crystal & space group & case & measured & theory & remark & result \\
\hline
zinc-blende gallium mononitride & - & chromium-on-gallium substitution, 3.7% Cr doping & - & PBEsol & - & M$_{tot}$ per cell 2.926 μB; largest local spin magnetic moment μ$_{spin}$ 2.216 μB \\
Ni$_6$Ti$_5$Mg & C2/m, monoclinic & neutral vacant titanium site (site 2 of 3), 24 atoms/cell & - & LDA & - & DOS near E$_F$ (about ±0.4 eV) 0.999 states/eV per atom \\
Cd$_4$MgS$_3$Se$_2$ & P1, triclinic & neutral vacant selenium site (next to 2 Cd and 2 Mg), 30 atoms/cell & - & HSE06 & - & computed width of the largest electronic gap close to E$_F$ 2.121 eV; computed HOMO-LUMO energy gap ΔE$_{HL}$ 2.121 eV \\
Zn$_3$Pd$_2$Ti & P4mm, tetragonal & lithium-on-zinc substitution (next to 5 Pd, 1 Ti and 8 Zn), on 1 of 12 sublattice sites & - & HSE06 & doubtful & M$_{tot}$ per cell 3.784 μB \\
(100) Mn$_2$La$_3$N$_5$ surface & Immm, orthorhombic & slab thickness = 7.2 Å & - & HSE06 & not the ground state; doubtful: it includes the strain energy of another functional's geometry & specific surface energy 1.34 J/m2 \\
(100) Pd$_7$Ti$_3$ surface & C2/m, monoclinic & slab thickness = 6.9 Å & - & r2SCAN & - & work function 3.58 eV \\
CrF5 & C2/c & Cl substituting for F (site 2 of 3), 1 in 30 & - & LDA+U & - & M$_{tot}$ per cell 6 μB \\
Cu$_4$IrNb & F$\bar{4}$3m, cubic & palladium-on-copper substitution, on 1 of 16 sublattice sites & - & rMS-RPBEl & doubtful: it includes the strain energy of another functional's geometry & substitution energy E$_{sub}$ 0.26 eV \\
Ni$_2$Hf$_3$Si$_2$Ge$_2$ & Cm, monoclinic & - & - & r2SCAN & - & formation enthalpy -0.67 eV/atom \\
In$_2$GeSTe$_2$ & P3m1, trigonal & - & - & PBEsol & - & DOS near E$_F$ (about ±0.2 eV) 0.444 states/eV per atom; shear modulus (VRH average) 15.16 GPa; modulus of elasticity (Hill average) 41.38 GPa; single-crystal elastic constant C11 80.22 GPa; single-crystal elastic constant C12 37.77 GPa; single-crystal elastic constant C13 42.10 GPa \\
α-divanadium pentoxide & Pmmn, orthorhombic & arsenic-on-vanadium substitution, 12.5% As doping & undoped V2O5 (orthorhombic Pmmn): optical gap = 2.11 eV (powder, 300 K, UV-vis diffuse reflectance) & r2SCAN+D3(BJ)-ATM & - & computed width of the largest electronic gap close to E$_F$ 1.599 eV; computed HOMO-LUMO energy gap ΔE$_{HL}$ 1.599 eV \\
TaNi2Al & Fm-3m & (110) surface, 8.4 Å film & - & r2SCAN & - & specific surface energy 2.21 J/m2 \\